DFT results

DFT (PBE) gives the neutral Ge vacancy (site 14 of 15) in Ge15Si in Pm, monoclinic (32-atom cell, Ge-rich) a formation energy of 2.1 eV.
PW91 predicts that a sheet of In4AlGa3Se4Te4 (remark: doubtful: it includes the strain energy of another functional's geometry) has a formation energy of -0.4 eV/atom.
DFT (PBEsol) gives a neutral N interstitial in AlN (under -0.5% of biaxial strain in the (0001) plane, 36-atom cell) a net spin moment of the cell of 1 μB and a largest spin moment on one atom of 0.399 μB.
HSE06@PBE gives a two-dimensional structure of orthorhombic GeSe (3 layers) a calculated band gap of 1.4 eV. Measurements on GeSe (Pnma) find a band gap of 1.26 eV (nanostructure, 4 layers, diffuse reflectance).
r2SCAN meta-GGA predicts that the (110) surface plane of CdO in F-43m, cubic (10.8 Å film) has a calculated band gap of 0.7 eV. As measured, bulk CdO (Fm-3m) has an optical gap of 2.5 eV (direct).
DFT (PBE) predicts that the (111) surface plane of Cu3Au-type SnPd3 (11.7 Å film) has a surface energy of 1.1 J/m2.
DFT (PBEsol) predicts that the (100) surface plane of CuZrSiAs in P4/nmm, tetragonal (7.3 Å film) has a density of states within about 0.2 eV of the Fermi level of 0.507 states/eV per atom.
PBE0@PBE predicts that SeS in C2, monoclinic has a calculated widest gap near the Fermi level of 2.392 eV and a calculated gap between filled and empty levels of 2.392 eV.
r2SCAN meta-GGA predicts that the (11-20) surface of InAlN2 in P3m1 (6.6 Å film) has an ionization energy of 5.5 eV.
r2SCAN meta-GGA predicts that the (100) surface plane of Al2SeS in Pmn21, orthorhombic (9.4 Å film) (remark: doubtful: it includes the strain energy of another functional's geometry) has a surface energy of 0.7 J/m2.
HSE06 hybrid DFT gives Si2N2O in Cmc21, orthorhombic a calculated band gap of 6.7 eV.
DFT-LDA gives the (100) surface plane of MoSiO4 in Cmmm, orthorhombic (12.7 Å film) a work function of 6.1 eV.